ZnCsCl₃ (#221); GW (G0W0 from PBE); calculated smallest direct gap 3.326 eV
ScIn₂N₃ (#164); PBEsol; elastic-constant Debye temperature T_D 561.4 K
cuprous bromide (CuBr) (#186); PET-OMAD-S (machine-learned potential); Hill-averaged shear modulus G_H 9.80 GPa; Young's modulus E in the Hill approximation 27.70 GPa; stiffness matrix element C11 66.23 GPa; stiffness matrix element C12 48.98 GPa; stiffness matrix element C13 42.86 GPa; stiffness matrix element C33 81.50 GPa
diamond cubic Si (Fd-3m); PBEsol (remark: without LO-TO splitting); highest Γ-point phonon frequency 509 cm-1 [expt.: highest zone-centre phonon = 520 cm⁻¹ (diamond cubic, single crystal, micro-Raman)]
cristobalite-like boron phosphate, +1.5% biaxial strain in the (110) plane; r²SCAN (remark: doubtful); shortest P–X distance (X in the first shell) 1.529 Å; first-shell P bond distance (max.) 1.529 Å
CuAgIrAl (#156); optB88-vdW; calculated band gap 0.00 eV
fluorite-type In₂Au, -0.8% biaxial strain in the (001) plane; PET-OMat-S (machine-learned potential); average volume per atom 24.3 Å^3/atom [expt.: unstrained In2Au (Fm-3m): volume = 22.91 Å³/atom (diffraction)]
Al₂CuAu (#156); optB88-vdW (remark: doubtful); density of states N(E) averaged over approximately E_F ± 0.2 eV 0.291 states/eV per atom
rock-salt NaF (Fm-3m), at 6 GPa; LDA; incompressibility 89 GPa [expt.: NaF (rock salt, Fm-3m) at ambient pressure: bulk modulus = 48.3 GPa (single crystal, 298 K, adiabatic, from single-crystal elastic constants, ultrasonic pulse)]
BiScInN3 (I4mm); PBE; density of states N(E) averaged over approximately E_F ± 0.2 eV 0.111 states/eV per atom
hexagonal molybdenum phosphide, -1.5% uniaxial strain along [11-20]; PBEsol; average volume per atom 14.0 Å^3/atom [expt.: unstrained MoP (P-6m2): volume = 14.35 Å³/atom (diffraction)]
rutile GeO2 (P42/mnm); PBEsol; elastic-constant Debye temperature T_D 729.7 K [expt.: Debye temperature = 870 K (tetragonal)]
W₇Ta (#229); PET-OMAD-S (machine-learned potential); incompressibility 280 GPa
BiLiMg (#216); PBEsol; average volume per atom 22.6 Å^3/atom
WSTe (#216); PBEsol; crystallographic density D_x 8.706 g/cm³; ⟨d_NN⟩ 2.515 Å; unit-cell parameter a 10.16 Å; mean distance d_avg of the 3 nearest atoms from the W site 2.365 Å
ScGaN2 (R-3m); PBEsol; incompressibility 219 GPa
CdCSe₃ (#167); r²SCAN (remark: doubtful); directionally averaged hole effective mass (harmonic mean) 0.750 mₑ
AlBNP (#156); WC; average volume per atom 11.5 Å^3/atom
fcc Ca (Fm-3m), -1.5% biaxial strain in the (001) plane; PBE+D3(BJ); average volume per atom 39.7 Å^3/atom [expt.: unstrained Ca (Fm-3m): volume = 43.93 Å³/atom (298 K, diffraction)]
Li₂NaP (#225); LDA; softest optical mode frequency at q = 0 (negative if unstable) 195.9 cm-1
AlB2-type tantalum diboride (#191), -2% biaxial strain in the (11-20) plane; r²SCAN; intrinsic resistivity at 300 K 9.9 uOhm cm [expt.: unstrained TaB2 (hexagonal, P6/mmm): resistivity = 37.4 μΩ cm]
Zr₂NbCN₂ (#107); MACE-MPA-0 (machine-learned potential); Hill-averaged shear modulus G_H 134.7 GPa; Young's modulus E in the Hill approximation 345.3 GPa; stiffness matrix element C11 449.6 GPa; stiffness matrix element C12 216.5 GPa; stiffness matrix element C13 131.9 GPa; stiffness matrix element C33 515.1 GPa
AlNb₂C MAX phase (#194), -3% biaxial strain in the (10-10) plane; LDA; calculated band gap 0.00 eV [expt.: unstrained AlNb2C (P63/mmc): band gap = 0 eV (a metal, no gap)]
Ti2RuCu (P4/mmm); LDA; softest optical mode frequency at q = 0 (negative if unstable) 150.0 cm-1
rocksalt hafnium monocarbide (#225); PBEsol; density of states N(E) averaged over approximately E_F ± 0.2 eV 0.145 states/eV per atom; Hill-averaged shear modulus G_H 192.0 GPa; Young's modulus E in the Hill approximation 458.4 GPa; stiffness matrix element C11 542.0 GPa; stiffness matrix element C12 102.8 GPa; stiffness matrix element C44 175.6 GPa [expt.: shear modulus = 186 GPa (average shear modulus), Young's modulus = 464 GPa, C11 = 500 GPa (B1 NaCl, 298 K), C12 = 114 GPa (B1 NaCl, 298 K), C44 = 180 GPa]
hcp magnesium metal, +1.5% biaxial strain in the (0001) plane; PBEsol; unit-cell parameter a 3.229 Å; lattice parameter c 5.105 Å; crystallographic density D_x 1.751 g/cm³; ⟨d_NN⟩ 3.161 Å; shortest Mg–X distance (X in the first shell) 3.161 Å; first-shell Mg bond distance (max.) 3.229 Å [expt.: unstrained Mg (P63/mmc): density = 1.738 g/cm³ (near STP); unstrained Mg (hcp, P63/mmc): a = 3.209, c = 5.213 Å (293 K)]
MoSiAs (#129), on the lattice of TaSiAs; PBEsol; ⟨d_NN⟩ 2.579 Å; mean distance d_avg of the 9 nearest atoms from the Mo site 2.672 Å
L10 AuCu (P4/mmm), at 12 GPa; PBEsol; stiffness matrix element C13 223.2 GPa; stiffness matrix element C33 240.4 GPa; stiffness matrix element C44 102.0 GPa; Poisson's ratio from the Hill-averaged bulk and shear moduli 0.402; longitudinal sound velocity v_l (polycrystalline) 4.294 km/s; isotropic aggregate V_S 1.736 km/s
KNO3 (R3m); PBEsol; softest optical mode frequency at q = 0 (negative if unstable) 95.84 cm-1
NaTlS2 (R-3m); r²SCAN; crystallographic density D_x 5.456 g/cm³; ⟨d_NN⟩ 2.771 Å; unit-cell parameter a 3.922 Å; lattice parameter c 19.98 Å; mean distance d_avg of the 6 nearest atoms from the S site 2.813 Å
rhombohedral Sb (R-3m); PBEsol; average volume per atom 29.9 Å^3/atom [expt.: volume = 29.96 Å³/atom (4 K, diffraction)]
AlInPSb (#156); PBEsol; average volume per atom 26.9 Å^3/atom